DFT results

| Compound | Symmetry | observed | Theory | Remark | Formation enthalpy [eV atom⁻¹] |
|---|---|---|---|---|---|
| Ge5Si2Sn | Pmm2 | - | PET-OMat-S (machine-learned potential) | - | 0.05 |
| hafnium vanadium nitride Hf2V3N5 | P-6m2 | - | GGA-PBEsol | - | -1.32 |
| GePb3S2Se2 | Cmmm | - | RPA@r2SCAN | - | -0.50 |
| manganese tin germanide Mn3SnGe2 | P6/mmm | - | HSE | doubtful: it includes the strain energy of another functional's geometry | 0.27 |
| cadmium mercury telluride CdHg3Te4 | I-42m | - | optB86b-vdW | doubtful: it includes the strain energy of another functional's geometry | -0.14 |
| C2Ge2Pb | Ima2 | - | PET-MAD-S 1.6 (machine-learned potential) | - | 0.76 |
| Sr2Bi2O7 | C2/m | - | MS2 | doubtful: it includes the strain energy of another functional's geometry | -1.69 |
| WMoSi4C6 | P3m1 | - | rSCAN | doubtful: it includes the strain energy of another functional's geometry | 0.06 |
| Fe7Pt | Pmmm | - | HSE | - | -0.18 |
| strontium lead tin sulfide Sr4PbSnS6 | C2/m | - | PET-MAD-S 1.6 (machine-learned potential) | - | -1.85 |
| Re2STe7Zr2 | P3m1 | - | HSE | doubtful: it includes the strain energy of another functional's geometry | -0.47 |
| Al2O11Si3Sn | P1 | - | MACE-MPA-0+D3(BJ) (machine-learned potential) | - | -2.76 |
| Sr2ZnF6 | I4/mmm | - | GGA-PBEsol | - | -3.32 |
| C3Hf2OZr2 | R-3m | - | SOGGA11 | doubtful: it includes the strain energy of another functional's geometry | -1.57 |
| CaAu2GeS2Se2 | P21212 | - | HSE | - | -0.71 |
| Pd-In compound Pd2In | Pnma | formation enthalpy -181.2 kJ/mol (powder, 320 K, liquid-tin solution calorimetry) | PET-OMat-S (machine-learned potential) | - | -0.52 |